Calculated properties

crystal; space group; system; theory; remark; result; measured
Mn₅Cr₂SmC₂; Cmmm; -; DFT-PBE; -; volume 11.3 Å3/atom; -
Zn₂MgSe₃; P3m1; -; DFT-PBEsol; -; frequency of the lowest Γ-point optical mode (negative values denote imaginary frequencies) 29.64 cm^-1; -
TiZr₂SiO₈; I4̄m2; -1% biaxial strain in the (001) plane; rigid-ion Morse (force field); -; volume 11.5 Å3/atom; -
Sc₂YN₃; Immm; +0.5% uniaxial strain along [100]; DFT-PBEsol; -; "largest Sc–ligand distance in the first coordination shell 2.314 angstrom; average strain perpendicular to the loading direction -0.098 %"; -
PtFe; R3̄m; -; DFT-PBEsol; -; "D(E) averaged from about 0.2 eV below to about 0.2 eV above E_F 0.746 states/eV per atom; average v_F 4.525 10⁵ m/s; spin polarization ratio near the Fermi energy -50.51 %; maximum site-projected spin moment 2.892 Bohr magnetons"; PtFe (CuAuI type, P4/mmm): ordered moment = 2.8 μB (for Fe, 300 K, atomically ordered)
ordered W₀.₆Mo₀.₄; C2/m; -; PET-OMat-S (machine-learned potential); -; volume 16.0 Å3/atom; -
ordered Hf₀.₅Zr₀.₅N; C2/m; -; DFT-PBE; -; "D(E) averaged from about 0.4 eV below to about 0.4 eV above E_F 0.305 states/eV per atom; total-energy difference E − E(ordered C2/m) -4.496 meV atom⁻¹"; -
m-ZrO₂; -; +1.2% shear strain between [010] and [001]; DFT-PBE; -; "ΔE vs. the undeformed cell 0.421 meV atom⁻¹; shear stress τ 0.930 GPa"; -
Sr2Ag5Zn5; P6mm; +1.5% biaxial strain in the (0001) plane; DFT-PBE; doubtful; "D(E) averaged from about 0.4 eV below to about 0.4 eV above E_F 0.468 states/eV per atom; ΔE vs. the undeformed cell 2.691 meV atom⁻¹"; -
ordered Hf₀.₇₅Zr₀.₂₅N; I4/mmm; -1.2% biaxial strain in the (110) plane; DFT-PBE; -; lattice strain perpendicular to the (110) planes 0.870 %; -
ordered SbBrCl₀.₅I₁.₅; -; sheet; MS2; doubtful: it includes the strain energy of another functional's geometry; formation energy -0.58 eV/atom; -
Si9Ge3N16; P1; -1.5% biaxial strain in the (100) plane, other dimensions held; GFN1-xTB (tight binding); -; "ΔE vs. the undeformed cell 6.461 meV atom⁻¹; half-trace of the in-plane stress tensor (compression negative) -6.018 GPa"; -
Pb₁₃Si₃; P3m1; -; DFT (LDA); doubtful: it includes the strain energy of another functional's geometry; formation energy 0.43 eV/atom; -
BeSiN2; P3m1; -; DFT-PBEsol; doubtful: it includes the strain energy of another functional's geometry; formation energy -1.20 eV/atom; -
ordered Sn₁.₅GeSi₀.₅N₄; Pm; +1% biaxial strain in the (001) plane; DFT-PBEsol; -; "ΔE vs. the undeformed cell 1.931 meV atom⁻¹; half-trace of the in-plane stress tensor (compression negative) 2.307 GPa"; -
In₂Sc₂YN₅; Cm; +2% biaxial strain in the (001) plane; DFT-PBEsol; -; volume 12.7 Å3/atom; -
1T-PtS₂; -; on the lattice of PtSe2; DFT (LDA); without LO-TO splitting; top zone-centre optical mode 303 cm^-1; PtS2 (P-3m1): highest zone-centre phonon = 343 cm⁻¹ (film, Raman)
PdCoFe₂; P4/mmm; -; SevenNet-l3i5 (machine-learned potential); doubtful: it relaxed to a cell whose proportions differ from the given one's by over 8%; "G_H 60.26 GPa; VRH Young's modulus 159.2 GPa; C11 263.9 GPa; C12 36.60 GPa; C13 133.9 GPa; C33 203.2 GPa"; -
SiO₂; I4₁/amd; -; DFT (LDA); doubtful; harmonic mean of the directional hole effective masses 2.397 m_e; -
CsPbCl3; Amm2; -; PET-OMat-S (machine-learned potential); -; volume 36.8 Å3/atom; CsPbCl3 (Pm-3m): volume = 35.22 Å³/atom (diffraction)
Ag₂LiH₆; P321; +3% biaxial strain in the (10-10) plane; RPBE; -; D(E) averaged from about 0.2 eV below to about 0.2 eV above E_F 0.117 states/eV per atom; -
MgCdTe2; P3m1; +0.75% biaxial strain in the (0001) plane; HSE06@PBE; -; calculated minimum direct band gap 2.081 eV; -
rock salt TcN; -; -; AM05; doubtful: it includes the strain energy of another functional's geometry; energy per atom referenced to the NiAs-type structure 450.3 meV atom⁻¹; -
CrNb₂N₃; P6̄m2; -; PET-OMat-S (machine-learned potential); -; formation energy -0.87 eV/atom; -
Fe₄NaSb₁₂ skutterudite; -; -; DFT-PBEsol; -; net spin moment 0.17 μ_B/atom; -
PdCo; R3̄m; -; DFT-PBEsol; -; net spin moment 1.09 μ_B/atom; PdCo (alloy, Fm-3m): saturation moment per atom = 1.165 μB (magnetic induction)
Mg₃S₂Te; P3m1; -; DFT-r2SCAN; -; formation energy -1.40 eV/atom; -
WRu3; P2/m; on the lattice of WMo3; PBE+SOC; -; "D(E) averaged from about 0.2 eV below to about 0.2 eV above E_F 0.975 states/eV per atom; average v_F 3.206 10⁵ m/s"; -
CuCrO2; C2/m; -; PW91; -; net spin moment 0.00 μ_B/atom; -
AlB2-type NbB₂; -; -; DFT-PBEsol; -; "D(E) averaged from about 0.2 eV below to about 0.2 eV above E_F 0.330 states/eV per atom; average v_F 8.351 10⁵ m/s; G_H 220.8 GPa; VRH Young's modulus 532.8 GPa; C11 621.2 GPa; C12 121.4 GPa"; Young's modulus = 637 GPa (ε, AlB2 type)
LiAg4Sb2; R-3m; -; PET-MAD-S 1.6 (machine-learned potential); -; frequency of the lowest Γ-point optical mode (negative values denote imaginary frequencies) 28.11 cm^-1; -
ordered Si₂.₅Ge₀.₅N₄; Pm; +0.75% uniaxial strain along [100]; DFT-PBEsol; -; "harmonic mean of the directional hole effective masses 1.068 m_e; ΔE vs. the undeformed cell 0.499 meV atom⁻¹; uniaxial normal stress (compression negative) 2.099 GPa"; -